| Formula | Space group | Theory | Calculated minimum direct band gap [eV] | lab value |
|---|---|---|---|---|
| 4H-CdI2 | P63mc | HSE06 | 3.194 | smallest direct gap 3.8 eV (at an unstated temperature, by optical reflectivity, on a single crystal) |